HSE06 run on tetrataenite (NiFe) finished: magnetization M = 1.8 μB/atom; vs measured: Fe0.5Ni0.5 (alloy, Fm-3m): saturation moment per atom 1.69 μB (experimental value quoted from Swartzendruber et al.)
r2SCAN+SOC run on Hf₂Ni₂Si₃ (#11), germanium at the silicon position (3-fold site), on 1 of 12 sublattice sites (remark: doubtful: it includes the strain energy of another functional's geometry) finished: substitution energy E_sub = 0.5 eV
r²SCAN run on YRhPt (C2/m) finished: lattice parameter a = 9.273 Å, lattice constant b = 5.359 Å, c lattice constant = 5.341 Å
LDA run on (100)-oriented Au₅Cu₄Ga₂ surface (#12), thickness t = 12.8 Å (remark: doubtful: it includes the strain energy of another functional's geometry) finished: surface energy σ = 1.7 J/m2
PET-OMat-S (machine-learned potential) run on (100)-oriented CsO₂Cl surface (#63), thickness t = 16.2 Å finished: surface energy σ = 0.2 J/m2
r²SCAN run on Mg₂Ir₂Si (#127), neutral silicon monovacancy, 40-atom simulation cell finished: mean outward relaxation of the nearest neighbours around the defect = 0.056 Å, largest displacement of a host atom = 0.086 Å
r²SCAN run on V₂WSi₆ (#21) finished: atomic volume = 13 Å³/atom
rVV10 run on TaPt3Se6Te2 (P3m1), V substituting for Pt (site 1 of 3), 1 in 9 finished: density of electronic states g(E) within roughly 0.4 eV on either side of the Fermi level = 0.499 states/eV per atom, spin polarization ratio near the Fermi energy = 17.45 %, maximum spin magnetic moment on a single atom = 1.621 Bohr magnetons